Calculated properties

La₂AsTe in R3̄m, rhombohedral, neutral point defect Te_As, 28-atom cell by hybrid DFT (HSE06) → density of states within about 0.4 eV of the Fermi level 0.345 states/eV per atom
Sc₄Ir₂Pt in R3̄m, rhombohedral, neutral point defect Va_Ir, 28-atom cell by DFT (PBEsol) → density of states within about 0.4 eV of the Fermi level 0.558 states/eV per atom
pentavanadium octasulfide in C2/m, monoclinic by MS2 → density of states within about 0.4 eV of the Fermi level 0.373 states/eV per atom, spin polarisation near the Fermi level 63.93 %, largest spin moment on one atom 1.869 μB [lab value: ordered moment = 1.5 μB (for V, neutron diffraction)]
NdNi₂B₂C in I4/mmm, tetragonal, neutral point defect Va_Nd, 30-atom cell by DFT (PBEsol) → density of states within about 0.4 eV of the Fermi level 1.044 states/eV per atom, spin polarisation near the Fermi level 69.99 %, net spin moment of the cell 12.58 μB, largest spin moment on one atom 2.887 μB
HfFe₅ in F4̄3m, cubic by hybrid DFT (HSE06) → density of states within about 0.4 eV of the Fermi level 0.231 states/eV per atom, spin polarisation near the Fermi level 24.50 %, largest spin moment on one atom 3.146 μB
PtCu₃ in Pm3̄m, cubic by DFT (r2SCAN) → density of states within about 0.4 eV of the Fermi level 0.457 states/eV per atom
Pd₃Ni₃GeSi₂ in P31m, trigonal by PBEsol+SOC → density of states within about 0.4 eV of the Fermi level 0.285 states/eV per atom
Sr₂MgGa₃Al₄ in C222, orthorhombic, point defect Li_Ga (5-fold site), 1 in 9 by hybrid DFT (HSE06) → density of states within about 0.4 eV of the Fermi level 0.231 states/eV per atom
Zn₁₂In in C2/m, monoclinic, neutral point defect In_Zn (site 3 of 3), 26-atom cell by hybrid DFT (HSE06) → density of states within about 0.4 eV of the Fermi level 0.267 states/eV per atom
NbWMo₂C₂ in P2₁, monoclinic, neutral point defect Va_Mo (site 1 of 2), 24-atom cell by DFT (PBEsol) → density of states within about 0.4 eV of the Fermi level 0.482 states/eV per atom
Ta₃Ni in Pm3̄n, cubic, neutral point defect Va_Ni, 32-atom cell by v2-sregTM → density of states within about 0.4 eV of the Fermi level 1.009 states/eV per atom
Mo₅CuAl₂ in P4̄m2, tetragonal, neutral point defect Cu_Al, 32-atom cell by DFT (r2SCAN) → density of states within about 0.4 eV of the Fermi level 0.602 states/eV per atom
CaPt₂GeSi in P4/nmm, tetragonal by mTASK → density of states within about 0.4 eV of the Fermi level 0.371 states/eV per atom
Si₇C₄Ge₃ in P1, triclinic, point defect B_C (site 1 of 4), 1 in 8 by hybrid DFT (HSE06) → density of states within about 0.4 eV of the Fermi level 0.071 states/eV per atom
Ca₂RhIn₈ in P4/mmm, tetragonal, neutral point defect Va_Ca, 33-atom cell by DFT (r2SCAN) → density of states within about 0.4 eV of the Fermi level 0.392 states/eV per atom
HfZrSeTe₃ in Cm, monoclinic by HSE06+D3(BJ) → density of states within about 0.4 eV of the Fermi level 0.117 states/eV per atom
Mg9Si5 in P63/m, Al substituting for Si (site 2 of 3), 1 in 10 by r2SCAN+SOC → density of states within about 0.4 eV of the Fermi level 0.187 states/eV per atom
disilicon carbide in P2/m, monoclinic, neutral point defect Cᵢ, 24-atom cell by DFT (r2SCAN) → density of states within about 0.4 eV of the Fermi level 0.142 states/eV per atom
Rh₁₂CoNi₃ in P4/mmm, tetragonal, point defect Ir_Rh (site 1 of 5), 8.33% Ir by vdW-DF → density of states within about 0.4 eV of the Fermi level 1.481 states/eV per atom, spin polarisation near the Fermi level -3.11 %, largest spin moment on one atom 1.616 μB
Au₈Cu₇Mo in I4/mmm, tetragonal, middle pair by r2SCAN+SOC → density of states within about 0.4 eV of the Fermi level 0.368 states/eV per atom
Zr4TiC5 in R-3m, neutral Ti-on-Zr antisite (site 1 of 2), 30-atom cell by r2SCAN+SOC → density of states within about 0.4 eV of the Fermi level 0.145 states/eV per atom
CaYAgCu in F4̄3m, cubic by mBEEF → density of states within about 0.4 eV of the Fermi level 0.683 states/eV per atom
MgVRuCo in F-43m, neutral Co vacancy, 32-atom cell by DFT (r2SCAN) (remark: doubtful: the average over energy may be far from the value at the Fermi level itself, and can even change the other way) → density of states within about 0.4 eV of the Fermi level 0.447 states/eV per atom
TaSn₂S₄Se₂ in C2/m, monoclinic by rVV10 → density of states within about 0.4 eV of the Fermi level 0.306 states/eV per atom
V₄Cr₃Ir in P4/mmm, tetragonal, point defect Hf_V, 1 in 16 by DFT-LDA → density of states within about 0.4 eV of the Fermi level 0.658 states/eV per atom
PdNb₂Se₆ in C2/m, monoclinic by rev-vdW-DF2 → density of states within about 0.4 eV of the Fermi level 0.234 states/eV per atom
VFe₃ in Fmmm, orthorhombic by DFT (PBEsol) (remark: doubtful) → density of states within about 0.4 eV of the Fermi level 1.007 states/eV per atom, spin polarisation near the Fermi level -34.20 %, largest spin moment on one atom 2.086 μB
Y₄ScP₅ in I4/m, tetragonal, neutral point defect Yᵢ, 30-atom cell by DFT (r2SCAN) → density of states within about 0.4 eV of the Fermi level 0.236 states/eV per atom
Co3Ni4Cu in P4mm by HLE17 → density of states within about 0.4 eV of the Fermi level 0.948 states/eV per atom, spin polarisation near the Fermi level -74.16 %, largest spin moment on one atom 1.787 μB
Ta₃Pd₇Au₂ in I4/mmm, tetragonal, neutral point defect Au_Pd (next to 2 Au, 6 Pd and 4 Ta), 24-atom cell by BEEF-vdW → density of states within about 0.4 eV of the Fermi level 0.550 states/eV per atom
ScNi₂Zn₁₀ in P1̄, triclinic, neutral point defect Sc_Ni (site 2 of 2), 26-atom cell by DFT (r2SCAN) → density of states within about 0.4 eV of the Fermi level 0.383 states/eV per atom
SnAg in P6₃/mmc, hexagonal by HSEsol → density of states within about 0.4 eV of the Fermi level 0.328 states/eV per atom